r2SCAN run on tetragonal Cs2RbNbOF5 (I4mm), +2% (100) biaxial strain finished: calculated energy band gap = 0.0 eV
HSE06+D3(BJ) run on Hf3SSe3Te2 (P3m1) finished: calculated energy band gap = 0.0 eV
PBEsol run on triclinic lithium tin iodide (Li2SnI4) (P1), P1 ordering, 62% unlike pairs finished: calculated energy band gap = 1.9 eV
r2SCAN run on cubic scandium arsenide (Sc3As4) (I-43d), in the U3As4 lattice finished: calculated energy band gap = 0.0 eV
HSE06+D3(BJ) run on cyclododecasulfur (sulfur), at 4.5 gigapascals finished: calculated energy band gap = 2.5 eV [observed: S (native sulfur, Fddd) at ambient pressure: band gap 2.6 eV (approximate)]
HSE12s run on tetragonal WRhNiAg intermetallic (P4mm) finished: calculated energy band gap = 0.0 eV
r2SCAN-L run on K4WO5 (I4), +2% biaxial strain in the (110) plane finished: calculated energy band gap = 3.3 eV
HSE06 run on tetragonal cesium potassium indium bromide (CsK2InBr4) (I4/mmm) finished: calculated energy band gap = 3.4 eV
HISS run on lonsdaleite silicon finished: calculated energy band gap = 1.2 eV [observed: band gap 1.2 eV (4-layer polytype, optical transmission)]
LDA run on LaFBr2 (P63/mmc), on the lattice of LaFI2 finished: calculated energy band gap = 3.6 eV
HSE06 run on MgAg2SiTe4 (I-42m), -0.5% uniaxial strain along [110] finished: calculated energy band gap = 1.4 eV
r2SCAN run on cubic Ti3Ni intermetallic (Pm-3n) finished: calculated energy band gap = 0.0 eV